Simulation summary

Q: What does PBE give for WNbCo6 (space group #187) (pressurized to 20 GPa)?
A: The volume is 11.0 Å³ per atom.

Task: estimate the r2SCAN+rVV10 result for NbWS2Te2 (space group #187).
Answer: volume 22.0 Å³ per atom

Task: estimate the MACE-MPA-0 (machine-learned potential) result for Suzuki phase Na6MnCl8 (+3% strain applied along the [110] axis).
Answer: volume 24.8 Å³ per atom
In the lab, unstrained Na6MnCl8 (Fm-3m) shows a volume of 23.59 Å³/atom (diffraction).

Task: estimate the PBEsol result for LiPS2 (space group P-3m1).
Answer: volume 16.0 Å³ per atom

Task: estimate the PET-OMat-S (machine-learned potential) result for ordered ZnS0.75Se0.25 (space group #6).
Answer: volume 21.0 Å³ per atom

Task: estimate the LDA result for NaMoS3 (space group #221) (pressurized to 1.5 GPa).
Answer: volume 19.9 Å³ per atom

Task: estimate the PET-OMat-S (machine-learned potential) result for CaGe (space group #63).
Answer: volume 25.1 Å³ per atom

Q: What does PBE+D3(BJ) give for ordered Mg0.5Hg0.5Br2 (space group #115)?
A: The volume is 32.2 Å³ per atom.

Q: What does r2SCAN+D3(BJ) give for NaGdGa6 (space group P4/mmm)?
A: The volume is 18.5 Å³ per atom.

Task: estimate the PBE result for NbW (space group R-3m) (at 12 GPa).
Answer: volume 16.6 Å³ per atom

Task: estimate the MACE-MPA-0+D3(BJ) (machine-learned potential) result for Ga4TeSe2S (space group P3m1) (P3m1 order with 25% unlike pairs).
Answer: volume 25.0 Å³ per atom

Task: estimate the PBEsol+D3(BJ) result for In3NP2 (space group P3m1).
Answer: volume 21.8 Å³ per atom